Calculated properties

| formula | space group | system | expt. | theory | remark | result |
|---|---|---|---|---|---|---|
| MoVSi | - | (10-10)-oriented slab, ~12 Å thick, indexed on the ordered crystal's axes | - | PBEsol | - | density of states within about 0.2 eV of the Fermi energy 0.757 states/eV per atom |
| epsilon-GaSe | - | substitutional Cd on the Se site (site 2 of 2), sublattice concentration 1/16 | - | PET-OMat-S (machine-learned potential) | doubtful: it includes the strain energy of another functional's geometry | substitution energy 2.85 eV |
| RhPd2In4 | I4/mmm | neutral Pd-on-In antisite, 28-atom cell, from the pure elements | - | HSE06 | doubtful: it includes the strain energy of another functional's geometry | defect formation enthalpy ΔHf -0.20 eV |
| BiIn3Se6 | P21/m | - | - | r²SCAN | - | minimum nearest-neighbour distance 2.634 Å |
| monoclinic Ga4AgCa | C2/m | - | - | r²SCAN | - | V/N 19.7 Å^3/atom |
| wurtzite-derived Zn2PN3 | - | substitutional Co on the P site, sublattice concentration 1/6 | - | PET-OMat-S (machine-learned potential) | - | substitution energy 4.64 eV |
| Pb5S2Se3 | Immm | (010) surface, 12.1 Å film | - | PET-OMat-S (machine-learned potential) | - | surface energy γ 0.12 J/m^2 |
| tetragonal FeSb2O6 | P4_2/mnm | neutral vacant O site (site 1 of 2), 36-atom supercell, referenced to the pure elements | - | r²SCAN | - | defect formation enthalpy ΔHf 3.38 eV |
| trigonal Pt2Se3Te | P3m1 | neutral antisite Te on the Pt sublattice (site 4 of 4), 36-atom supercell, referenced to the pure elements | - | PET-OMAD-S (machine-learned potential) | doubtful: it includes the strain energy of another functional's geometry | defect formation enthalpy ΔHf 1.28 eV |
| trigonal PdCsO6I | P312 | - | - | PBEsol | - | elastic constant C33 56.94 GPa; elastic constant C44 11.79 GPa; Poisson's ratio νH in the Hill approximation 0.310; polycrystalline P-wave velocity 4.135 km/s; shear sound speed (polycrystalline) 2.169 km/s; θD from elastic constants 278.8 K |
| tetragonal Al2Zn2Y | I4/mmm | substitutional In on the Al site, sublattice concentration 1/10 | - | LDA | doubtful: it includes the strain energy of another functional's geometry | substitution energy 0.38 eV |
| rhombohedral InTeS2 | R-3m | - | - | PBEsol | - | K0 62 GPa |
| monoclinic In2Ta3Se6 | C2 | - | - | PBEsol | - | lattice parameter a 10.31 Å; unit-cell parameter b 5.955 Å; c 8.895 Å |
| cubic Mo3Ti | Fm-3m | - | - | r²SCAN | - | density of states within about 0.2 eV of the Fermi energy 0.782 states/eV per atom; mean Fermi speed 5.700 10⁵ m/s |
| orthorhombic Sn4Pb4Se2TeS5 | Immm | - | - | r²SCAN | - | ρ 6.642 g cm⁻³; ⟨dNN⟩ 2.983 Å; lattice parameter a 8.503 Å; unit-cell parameter b 8.509 Å; c 12.09 Å; average distance from Te to its 6 nearest neighbors 3.075 Å |
| rhombohedral AuNiPd2 | R-3m | (10-10) surface, 5.6 Å thick layer | - | HISS | - | density of states within about 0.2 eV of the Fermi energy 0.254 states/eV per atom; spin polarization ratio near the Fermi energy -22.49 %; largest local spin magnetic moment μ_spin 1.536 μ_B |
| cubic GaPtZrLi | F-43m | (110) surface, 6.7 Å thick layer | - | HSE06 | - | calculated E_gap 0.00 eV |
| orthorhombic MoW5Ta | Fmm2 | - | - | vdW-DF2 | - | density of states within about 0.4 eV of the Fermi energy 0.472 states/eV per atom |
| monoclinic Ga2Na2SSe3 | C2 | neutral vacant Ga site, 48 atoms per supercell | - | SCAN+rVV10 | - | total magnetic moment per cell 1 μ_B; largest local spin magnetic moment μ_spin 0.304 μ_B |
| Ba4Ca5Se3Te6 | C2 | - | - | r2SCAN+D4 | doubtful | me* 0.40 mₑ |
| orthorhombic Al2Th2C3 | Pnnm | (010) surface, 11.5 Å thick layer | - | PBEsol | - | work function Φ 3.28 eV |
| beta-ZnP2 | - | substitutional B on the Zn site (site 1 of 2), sublattice concentration 1/8 | undoped ZnP2 (beta, monoclinic, P21/c): band gap 1.6 eV (exciton optical spectroscopy) | r2SCAN+D3(BJ)-ATM | doubtful: the k-mesh, or the interpolation on it, may be too coarse | calculated width of the largest electronic gap close to EF 0.480 eV |
| rhombohedral Zr3HfS8 | R-3m | 2D sheet, layer count 3 | - | HSE06+D3 | - | cleavage energy Ecl 0.24 J/m^2 |
| tetragonal SrRbCl2Br | P4/mbm | (101) surface, 9.4 Å thick layer | - | PBEsol | - | surface energy γ 0.25 J/m^2 |